| Formula | Symmetry | System | Functional | Result | experiment |
|---|---|---|---|---|---|
| Sb4SeS5 | Pmn2_1 | carriers: electrons | HSE06 with spin-orbit coupling where it matters, at 300 K | electron density-of-states effective mass (HSE06) 1.46 m_0 | - |
| CaFeH3 | Pm-3m | double counting: fixed, bands: r2scan, kelvin: 600, wavelength: 5000 | r2SCAN+DMFT at 600 K with a fixed double counting, paramagnetic, from the conductivity under 0.5 eV | ħω_p (DMFT, σ(ω) integrated from 0 to 0.5 eV) 2.73 eV | - |
| LiAlTa2O5 | P-6c2 | - | r2SCAN | calculated density 8.41 g/cm³; E_hull (compound itself excluded from the hull) 297 meV/atom; atomization energy per atom 6.43 eV per atom | - |
| sodium tin bromide (NaSnBr3) | R3c | (01-12) surface | r2SCAN+rVV10 | surface energy 0.16 J m⁻² | - |
| AgHgCdInS4 | I-4 | (103) surface | r2SCAN+rVV10 | surface energy 0.59 J m⁻² | - |
| Mg14CdZnO16 | P4/mmm | - | r2SCAN | bulk modulus K 166 GPa | - |
| Ca2Sb | I4/mmm | - | r2SCAN | G-modulus 29 GPa; modulus of elasticity 70 GPa | - |
| claudetite I (arsenic trioxide) | - | - | DD-RSH-CAM with spin-orbit coupling | calculated bandgap 6.26 eV | band gap 4.0 eV (monoclinic) |
| TmAgTe2 | P-3m1 | - | r2SCAN+rVV10 | calculated density 7.99 g/cm³; E_hull (compound itself excluded from the hull) 5 meV/atom | TmAgTe2 (trigonal, CuScS2 type, P3m1): density 7.93 g/cm³ (X-ray) |
| InGeP | Pmn2_1 | - | r2SCAN+rVV10 | frequency of the lowest Γ-point optical mode 51 1/cm; frequency of the highest optical mode at the Γ point (LO–TO splitting included) 363 1/cm; dielectric factor 1/ε∞ − 1/ε0 in the Fröhlich coupling 0.0122 | - |
| CaLu2O4 | Pnma | - | r2SCAN | maximum directional lattice thermal conductivity at 300 K from the Boltzmann transport equation with r2SCAN 5.08 W m⁻¹ K⁻¹ | - |
| Cu2MoO4 | R-3 | - | r2SCAN+U | calculated density 4.66 g/cm³; E_hull (compound itself excluded from the hull) 37 meV/atom | - |
| WC-type molybdenum mononitride | P-6m2 | - | r2SCAN+rVV10 | bulk modulus K 378 GPa | MoN (P63mc): bulk modulus 345 GPa (powder, synchrotron X-ray diffraction in a diamond anvil cell) |
| CrWMo2S8 | Cmcm | - | HSE06+D3 | calculated bandgap 0.55 eV | - |
| Cu2HgGeTeS3 | Cm | - | HSE06 | calculated bandgap 0.88 eV | - |
| Mn5Sc2S8 | I-4m2 | (1 1 0) surface | r2SCAN | ionization potential (IP) 6.33 eV | - |
| Pd5Au2O8 | P-1 | (0 0 1) surface | r2SCAN | work function 6.38 eV | - |
| calcite-type scandium borate | R-3c | - | r2SCAN, quasi-harmonic to first order | mean linear thermal expansion coefficient at 300 K from r2SCAN 5.0 10⁻⁶/K; average linear thermal expansion coefficient from 300 to 1000 K calculated with r2SCAN 6.4 10⁻⁶/K; Grüneisen γ (300 K, r²SCAN) 0.96; constant-volume thermal pressure coefficient at 300 K from the r2SCAN functional 2.48 MPa/K; αa (300 K, r2SCAN) 2.0 10⁻⁶/K; r2SCAN b-axis CTE at 300 K 2.0 10⁻⁶/K | linear thermal expansion coefficient 9.72 10⁻⁶/K (calcite type, along c, 298 K), linear thermal expansion coefficient 1.24 10⁻⁶/K (calcite type, in the basal plane, 298 K) |
| HfO2 | Pnma | - | PBE0 | calculated minimum direct band gap 7.04 eV; calculated band gap with SOC 7.04 eV; calculated density 8.21 g/cm³; E_hull (compound itself excluded from the hull) 115 meV/atom | HfO2 (monoclinic, P21/c): smallest direct gap 5.61 eV (powder, 300 K, diffuse reflectance); HfO2 (phase not stated): band gap 6.0 eV, density 10.108 g/cm³ (X-ray diffraction) |
| Sc3GeSe2 | Immm | - | r2SCAN | spectral bandwidth of optical hyperbolicity 0.00 eV; chroma C* 1; lightness in CIE L*a*b* colour space 68; CIE a* 1; b* 0.0; lowest of the three principal plasma energies 3.79 eV | - |
| V3MoN4 | P-6m2 | (21-30) surface | r2SCAN | surface energy 3.23 J m⁻² | - |
| Na3Li3ZnO4 | P6_3mc | (10-10) surface | r2SCAN | ionization potential (IP) 3.35 eV | - |
| CaV2O6 | C2/c | temperature: 300 | Boltzmann equation in the hybrid HSE06 | average phonon linewidth as a percentage of frequency at 300 K from a BTE calculation at the HSE06 level 8.95 % | - |
| LiMg11HgAu5Al6O24 | P-1 | - | HSE06 | calculated bandgap 2.52 eV | - |